DFT results

With r2SCAN+rVV10, we obtain for TaMoCo6 (P4/mmm) a V/N of 11.4 Å³/atom. With r2SCAN, we obtain for cubic La₄O (Pm3̄m) (-0.8% biaxial strain parallel to (110)) a V/N of 27.8 Å³/atom. Calculations on tetragonal V₂Sn (I4/mmm) (6 GPa) with HSE06 yield a V/N of 14.9 Å³/atom. Calculations on CuAsS2 (Pnma) with PBEsol yield a V/N of 18.3 Å³/atom. With HSE06, we obtain for Pd2Sn3 (P-3m1) a V/N of 21.4 Å³/atom. Calculations on half-Heusler TiPtGe (F-43m) (-1.5% biaxial strain in the (110) plane) with MACE-MPA-0 (machine-learned potential) yield a V/N of 17.7 Å³/atom. With HSE06, we obtain for rhombohedral ScIn₃AlN₅ (R3m) (+1% strain applied along the [11̄00] axis) a V/N of 14.3 Å³/atom. Calculations on tetragonal YScSe₂ (P4/mmm) with MS-B86bl yield a V/N of 22.6 Å³/atom. Calculations on monoclinic LuAlCl₆ (C2) with r2SCAN+D3(BJ)-ATM+SOC yield a V/N of 25.5 Å³/atom. With r2SCAN+rVV10, we obtain for cubic TaNi₂ (Fd3̄m) a V/N of 12.5 Å³/atom. Experimentally, TaNi2 (I4/mmm) has a volume of 13.11 Å³/atom (diffraction). Calculations on RhIn2 (Fm-3m) with PET-MAD-S 1.6 (machine-learned potential) yield a V/N of 21.1 Å³/atom. Calculations on tetragonal RuPt (P4/mmm) with LDA yield a V/N of 13.9 Å³/atom. Calculations on rhombohedral FrRuF₆ (R3̄m) with HSE03 yield a V/N of 20.5 Å³/atom. Calculations on triclinic SnHfSiGeO₇ (P1) (-3.6% strain applied along the [001] axis) with PET-OMAD-S (machine-learned potential) yield a V/N of 12.8 Å³/atom. With PBEsol, we obtain for trigonal PtPbBiO₆ (P312) (+1.2% biaxial strain parallel to (0001)) a V/N of 14.1 Å³/atom. With LDA, we obtain for monoclinic CsH₂P (Cm) a V/N of 19.7 Å³/atom.